| formula | symmetry | case | method | result | experiment |
|---|---|---|---|---|---|
| C6H4ClNO2 | P-1 | at 4.5 GPa | r2SCAN+rVV10 | calculated lowest direct band-gap energy E_dir 3.506 eV | - |
| orthorhombic AgCNS | Pnnm | +3% isotropic strain within the (001) plane | TM | calculated lowest direct band-gap energy E_dir 2.282 eV | - |
| Rb2CdGeSe4 | I-4 | +1.5% [100]/[001] shear strain | evGW0@r2SCAN | calculated lowest direct band-gap energy E_dir 3.160 eV | - |
| ZnAs2Te | R3m | - | HSE06+D3(BJ) | calculated lowest direct band-gap energy E_dir 1.285 eV; directionally averaged hole effective mass (harmonic mean) 0.247 m_e | - |
| Ca2Ga2O5 | Ima2 | uniaxially strained by -2.4% along [010] | hybrid DFT (HSE06) | calculated lowest direct band-gap energy E_dir 4.105 eV; median optical excitation energy 10.98 eV | - |
| C5H14ClN3 | P2_1/c | P = 2 GPa | HSE06+D3 | calculated lowest direct band-gap energy E_dir 5.930 eV | - |
| Mg2SnTe4 | I-42m | - | SG4 | calculated lowest direct band-gap energy E_dir 1.000 eV | - |
| ZrSe2 | R-3m | - | DFT (r2SCAN) | calculated lowest direct band-gap energy E_dir 1.387 eV | ZrSe2 (P-3m1): smallest direct gap 1.61 eV |